Calculated properties

Task: estimate the DFT-r2SCAN result for hexagonal InCu3 [P63/mmc].
Answer: heat of formation -0.01 eV per atom

Task: estimate the DFT-HSE06 result for ZnInAsS [R3m].
Answer: cell parameter a 4.125 angstrom, unit-cell parameter c 19.95 angstrom, crystallographic density Dx 4.864 g cm⁻³, mean nearest-neighbour (NN) spacing 2.479 angstrom and average distance d_avg from S to the 4 nearest atoms 2.504 angstrom

Task: estimate the DFT-HSE06 result for LaTaO4 [Cmc21].
Answer: average volume per atom 13.7 Å3/atom
As measured, it has a volume of 13.70 Å³/atom (diffraction).

Q: What does DFT-PBEsol give for orthorhombic HgAsP [Pbcm] (2:2 superlattice) (remark: doubtful)?
A: The unit-cell parameter c is 13.07 angstrom.

Q: What does HSE06+D3 give for a sheet of GaTeSiAs (two layers, turned 180°, Te over Si)?
A: The calculated min. direct gap is 1.502 eV and the binding energy per unit area between the two layers is 0.202 J/m2.

Q: What does DFT-HSE06 give for hexagonal CuSrP [P-6m2]?
A: The modulus of rigidity (Hill average) is 47.93 GPa, the E_VRH is 116.3 GPa, the second-order elastic constant C11 is 160.1 GPa, the second-order elastic constant C12 is 39.26 GPa, the second-order elastic constant C13 is 24.13 GPa and the second-order elastic constant C33 is 121.8 GPa.

Task: estimate the HSE06+D3(BJ) result for sudovikovite (platinum diselenide) (remark: doubtful: it includes the strain energy of another functional's geometry).
Answer: heat of formation -0.45 eV per atom

Q: What does LAK give for Ti2Pt2CuPdAu2 [P-4m2] (1 + 1 superlattice) (remark: doubtful: it includes the strain energy of another functional's geometry)?
A: The heat of formation is -0.49 eV per atom.

Task: estimate the DFT-r2SCAN result for ScInTe2 [P-3m1] (1 + 1 superlattice).
Answer: crystallographic density Dx 5.463 g cm⁻³, mean nearest-neighbour (NN) spacing 3.074 angstrom, cell parameter a 4.217 angstrom, unit-cell parameter c 8.191 angstrom, average distance d_avg from Sc to the 6 nearest atoms 2.954 angstrom and average distance d_avg from In to the 6 nearest atoms 3.435 angstrom

Task: estimate the PET-OMAD-S (machine-learned potential) result for orthorhombic Mo2SiP [Pmc21] (1:1 superlattice).
Answer: Debye characteristic temperature from elastic data 515.4 K

Task: estimate the DFT-HSE06 result for rhombohedral BiInTeSe [R3m] (1:1 superlattice).
Answer: heat of formation -0.33 eV per atom

Task: estimate the N12-SX result for Sr2MnZnO2SeS [P3m1] (2 + 2 superlattice).
Answer: calculated bandgap energy 1.91 eV